1. V12AlAs3 [Pmmm]: r2SCAN volume 13.2 Å³ per atom
2. RbK2ZnF6 [P2_1/c]: r2SCAN volume 17.1 Å³ per atom
3. Ti3RhIr2 [P4/mmm]: r2SCAN volume 14.8 Å³ per atom
4. In2Zr2TiS6 [C2/m]: r2SCAN volume 23.3 Å³ per atom
5. KCa12Si4O18(SO4)2F [R-3m]: r2SCAN volume 13.3 Å³ per atom; vs experimental value: volume = 13.40 Å³/atom (diffraction)
6. LiLaW2O8 [P-1]: r2SCAN volume 13.4 Å³ per atom
7. MgWFe4 [F-43m]: r2SCAN volume 13.1 Å³ per atom
8. Ta2W4Mo [R-3m]: r2SCAN volume 16.4 Å³ per atom